We ran r2SCAN on omega-titanium (ε$_{biax}$ = +1% in the (10$\bar{1}$0) plane) (remark: without LO-TO splitting) and found that its highest phonon wavenumber at q = 0 (without LO–TO splitting) is 230 cm^-1.
When PbMg$_{5}$S$_{3}$Se$_{3}$ (space group Cm) (pressurized to 2 GPa) is calculated with PBEsol (remark: doubtful), the m$_{h}$* (harmonic average over directions) is 1.198 mₑ.
When cubic perovskite BTO (applied [110]–[001] shear of +1.5%) is calculated with PBEsol, the strain energy per atom is 0.994 meV atom⁻¹ and the shear component of the stress tensor is 1.894 GPa.
When hafnium orthosilicate (HfSiO$_{4}$) (space group Cmmm) (-1.5% axial strain in the [001] direction) is calculated with PET-OMat-S (machine-learned potential), the wavenumber of the lowest-lying optical phonon at the Brillouin zone centre (negative if imaginary) is 147.3 cm^-1.
We ran PET-MAD-S 1.6 (machine-learned potential) on In$_{5}$Ga$_{3}$N$_{8}$ (space group Cmm2) and found that its Hill shear modulus is 70.53 GPa and its VRH-averaged elastic modulus E is 183.7 GPa.
We ran PBE on TiRuO$_{3}$ (space group R3c) and found that its electron effective mass is 1.31 mₑ.
When a 2D sheet of tungsten dioxide (WO$_{2}$) is calculated with PBE, the average in-plane Young's modulus of the sheet is 238.1 N/m.
When Hf2SnSiO8 (space group I-4m2) is calculated with PBEsol, the cell volume per atom is 11.9 A^3/atom.
In experiments on GaAs (F-43m), the volume is 22.59 Å³/atom (diffraction). We ran r2SCAN on zinc-blende GaAs (space group F-43m) and found that its cell volume per atom is 22.7 A^3/atom.
When Ga2AlSb3 (space group Pm) (+1% uniaxial strain along [001]) is calculated with r2SCAN, the strain energy per atom is 0.881 meV atom⁻¹ and the applied uniaxial stress (σ > 0 for tension) is 0.987 GPa.
When CaCrCl$_{5}$ (space group C2/c) is calculated with PBEsol, the ρ is 2.663 g/cc, the average nearest-neighbour interatomic distance is 2.366 Å, the lattice parameter a is 10.61 Å, the cell parameter along the b axis is 7.615 Å, the unit cell dimension c is 9.044 Å and the β angle of the conventional unit cell is 113.2 °.
When K2MnF4 (space group I4/mmm) (+0.75% uniaxial strain along [110]) is calculated with PBEsol, the cell volume per atom is 16.4 A^3/atom.
We ran r²SCAN+D3(BJ) on AuCu$_{3}$O$_{2}$ (space group R$\bar{3}$m) (pressurized to 2.5 GPa) and found that its electron effective mass is 0.90 mₑ.
We ran PBE on TiTaAl$_{4}$ (space group Amm2) and found that its density of states N(E) averaged over approximately E$_{F}$ ± 0.2 eV is 0.427 states/eV per atom.
When Zr3Si3N8 (space group R3) is calculated with revPBE (remark: doubtful: it includes the strain energy of another functional's geometry), the formation energy from the elements is -0.90 eV/atom.
We ran PBEsol on CsRbGe2Cl6 (space group Pm) (+1.6% uniaxial strain along [100], other dimensions held) and found that its strain energy per atom is -0.142 meV atom⁻¹ and its applied uniaxial stress (σ > 0 for tension) is 0.306 GPa.